alpha-B6O: theory against experiment

Shear modulus
- measured: 204 GPa (isotropic average)
- measured: 206 GPa (polycrystal)
- calculated, optB86b-vdW: 205 GPa
- calculated, r2SCANh: 224 GPa
- calculated, AM05: 208 GPa
- calculated, hybrid DFT (HSE06): 222 GPa
- calculated, DFT (LDA): 215 GPa
- calculated, optB88-vdW: 208 GPa
- calculated, HSE06+D3: 226 GPa
- calculated, vdW-DF-cx: 203 GPa
- calculated, PBE0: 223 GPa
- calculated, DFT (r2SCAN): 220 GPa
- calculated, DFT (PBE): 207 GPa
- calculated, r2SCAN+D4: 221 GPa
- calculated, B3LYP: 224 GPa
- calculated, DFT (PBEsol): 207 GPa